DFT results

GGA-PBE gives tetragonal ordered Hf0.4Zr0.4Ti0.2N [I4mm] a density of states within about 0.2 eV of the Fermi level of 0.352 states/eV per atom.
DFT-LDA predicts that trigonal MgBeO2 [P3m1] has a lowest optical phonon at the zone centre (negative if imaginary) of 224.3 cm⁻¹.
GGA-PBE gives monoclinic LaYO3 [Cm] a volume of 15.4 Å³/atom.
MEAM (force field) predicts that monoclinic FeCoNi2 [Cm] has a volume of 11.3 Å³/atom.
TPSS predicts that Ba3ZrTi2O9 [P4mm] (+3% uniaxial strain along [100]) has a calculated band gap of 1.78 eV.
r²SCAN predicts that cubic Sr4GeBr4 [P-43m] has a mean electron effective mass of 0.17 m_e.
PW91 predicts that orthorhombic Y3NbO7 [Cmmm] has a hole mass (harmonic mean over directions) of 1.519 m_e.
GW (G0W0@PBE) gives rhombohedral MoS2 (at p = 1 GPa) a calculated smallest direct gap of 2.303 eV.
GGA-PBE gives rhombohedral InAlS3 [R3c] a density of 3.968 g/cm³, a mean distance to the nearest neighbour of 2.443 Å, a lattice constant a of 6.367 Å, a lattice constant c of 17.02 Å and a mean distance from the S site to its 4 nearest neighbours of 2.550 Å.
LDA (VWN) predicts that trigonal HgZn5S6 [P3m1] has a calculated band gap of 0.83 eV.
PBE+U gives monoclinic Fe2Ga2SiO8 [C2/m] a net magnetic moment of 0.00 μB/atom.
GGA-PBE gives monoclinic GeSi2 [Cm] (uniaxially strained by -0.75% along [001]) a volume of 21.4 Å³/atom.
GGA-PBEsol predicts that tetragonal Ba3Zr2SnO9 [P4/mmm] has a hole mass (harmonic mean over directions) of 1.276 m_e.
GGA-PBEsol gives tetragonal ZrO2 [P42/nmc] (uniaxially strained by +1% along [110]) a static dielectric constant of 55.9. When unstrained ZrO2 (tetragonal, P42/nmc) is measured, the static permittivity is 26 (ceramic, 298 K, at 100 kHz).
DFT-LDA gives cubic ZrSi5N8 [F-43m] a calculated smallest direct gap of 3.386 eV.
r2SCAN+rVV10 predicts that monoclinic TaWMo2Se8 [Cm] (uniaxially strained by +1.5% along [010]) has a volume of 21.2 Å³/atom.
GGA-PBEsol predicts that orthorhombic In3PAs2 [Pmm2] has a volume of 27.2 Å³/atom.
GGA-PBEsol gives hexagonal TaVN2 [P-6] (under uniaxial strain of +1.5% in the [1-100] direction, other dimensions fixed) (remark: doubtful) a density of states within about 0.4 eV of the Fermi level of 0.319 states/eV per atom.
GGA-PBEsol predicts that matlockite PbFCl (-3% biaxial strain parallel to (100), zero out-of-plane strain) has a mean distance to the nearest neighbour of 2.649 Å, a shortest distance from Cl to its first shell of neighbours of 3.005 Å and a longest distance from Cl to its first shell of neighbours of 3.484 Å.
GGA-PBEsol predicts that tetragonal ordered Sn0.0625Ge0.0625Si0.875 [P-4m2] has a formation energy of 0.04 eV/atom.
MACE-MPA-0 (machine-learned potential) gives rhombohedral Sn2PbSi [R3m] a volume of 32.7 Å³/atom.
GGA-PBEsol predicts that half-Heusler NiMnSb [F-43m] (at 5 GPa) has a volume of 15.8 Å³/atom. In the lab, NiMnSb (F-43m) at ambient pressure shows a volume of 17.23 Å³/atom (diffraction).
GGA-PBE predicts that tetragonal Nd2Fe3MnGe4 [P-4m2] has a volume of 17.2 Å³/atom.
SevenNet-l3i5 (machine-learned potential) predicts that monoclinic Fe3NiSb4 [P2/m] has a lowest optical phonon at the zone centre (negative if imaginary) of 39.83 cm⁻¹.
GGA-PBE gives tetragonal ordered KTa0.5Nb0.5S3 [P4/m] (at p = 6 GPa) a volume of 21.0 Å³/atom.
r2SCAN+D3(BJ) predicts that rhombohedral ordered In0.5Al1.5O3 [R-3] (remark: doubtful: it includes the strain energy of another functional's geometry) has a formation energy of -2.84 eV/atom.
GGA-PBEsol predicts that MgAl2O4 spinel [Fd-3m] has a hole mass (harmonic mean over directions) of 2.712 m_e.
HSE06@PBE gives monoclinic LiPSe2 [C2/m] a calculated smallest direct gap of 0.394 eV.
HSE06@PBE predicts that rhombohedral ZnCl2 [R-3m] has a calculated band gap of 5.65 eV.
MACE-MPA-0 (machine-learned potential) gives trigonal ScCu2GaO4 [P-3m1] ((0001) biaxial strain, ε = +1.5%) a lowest optical phonon at the zone centre (negative if imaginary) of 52.50 cm⁻¹.
revTPSS gives rhombohedral PbCdSSe [R3m] (uniaxially strained by -2% along [0001]) an energy relative to the unstrained cell of 1.515 meV/atom and a uniaxial stress, positive in tension of -0.979 GPa.
GGA-PBEsol predicts that trigonal B2AsSb [P3m1] (-2.4% biaxial strain parallel to (0001), zero out-of-plane strain) (remark: without LO-TO splitting) has a highest zone-center phonon frequency of 702 cm-1.